Calculations on a freestanding sheet of ordered Hf0.5Zr0.5TeSe (biaxial strain ε_∥ = +1.6%) with PET-MAD-S 1.6 (machine-learned potential) yield an energy difference ΔE with respect to the unstrained lattice of 4.690 meV atom⁻¹ and an average in-plane stress (tensile positive) of 1.033 N/m.
Calculations on a freestanding sheet of Mo1 S5 Se1 W2 (uniaxial ε = +1% along the shortest lattice translation) with DFT-PBE (remark: doubtful) yield an electron affinity (EA) of 4.11 eV.
Calculations on a freestanding sheet of ordered WSe1.5Te0.5 (uniaxial strain of +0.75% in the sheet plane, transverse to the shortest primitive vector) with DFT-PBE yield an energy difference ΔE with respect to the unstrained lattice of 0.571 meV atom⁻¹ and an in-plane uniaxial stress (+ tensile, − compressive) of 0.778 N/m.
Calculations on a sheet of CaH4ZnO4 with rev-vdW-DF2 yield an E_vac − E_VBM of 4.39 eV.
With DFT-r2SCAN, we obtain for a freestanding sheet of Mo1 S2 (uniaxial ε = +1% along the shortest lattice translation) an E_vac − E_VBM of 6.08 eV.
Calculations on delta′-Ti2N (I41/amd) with DFT-PBE yield a unit cell dimension a of 4.148 angstrom, a c of 8.874 angstrom, a ρ_calc of 4.773 g/cc, a mean nearest-neighbour (NN) spacing of 2.052 angstrom, a shortest center-to-vertex distance in the Ti coordination polyhedron of 2.052 angstrom and a longest Ti bond length in the first coordination shell of 2.081 angstrom. Experiment gives Ti2N (I41/amd) a = 4.149, c = 8.786 Å (δ). Experiment gives Ti2N (P42/mnm) a density of 4.913 g/cm³ (X-ray density).
Calculations on trigonal Se (P3121) with DFT-HSE06 yield a calculated direct band gap of 1.799 eV. Measurements on Se (P3121) find a smallest direct gap of 1.95 eV (at an unstated temperature).
With DFT-r2SCAN, we obtain for Cu2 S3 Se1 Sn1 Zn1 (No. 1) ([010] axis strained uniaxially by +1.2%) an atomic volume of 20.7 Å³/atom.
Calculations on Bi1 O3 Ru1 (No. 161) with CHGNet 0.3.0 (machine-learned potential) (remark: doubtful: it relaxed to a cell whose proportions differ from the given one's by over 8%) yield an elastic stiffness coefficient c44 of 31.37 GPa, a Poisson's ratio ν_H in the Hill approximation of 0.412, a longitudinal sound velocity v_l (polycrystalline) of 4.133 km/s, a shear sound speed (polycrystalline) of 1.597 km/s and an elastic Debye temperature θ_D of 230.3 K.
Calculations on ordered YIn0.5Ga0.5O3 (No. 187) with HSE06@PBE yield a calculated direct band gap of 4.203 eV.
Calculations on fcc Al (under an applied pressure of 9 GPa) with DFT-r2SCAN yield a unit cell dimension a of 3.883 angstrom, a ρ_calc of 3.060 g/cc, a mean nearest-neighbour (NN) spacing of 2.746 angstrom, a shortest center-to-vertex distance in the Al coordination polyhedron of 2.746 angstrom, a longest Al bond length in the first coordination shell of 2.746 angstrom and a (V − V_0)/V_0 of -7.743 %. As measured, Al (fcc, Fm-3m) at ambient pressure has a = 4.04 Å (298 K) and a density of 2.7 g/cm³.
Calculations on CrMn2GaN (P4/mmm) (-3% biaxial strain in the (001) plane) with rVV10 yield an electronic density of states near the Fermi level (within about 0.2 eV) of 0.813 states/eV per atom, a spin polarization near the Fermi level of -0.96 % and a maximum site-projected spin moment of 1.168 μ_B.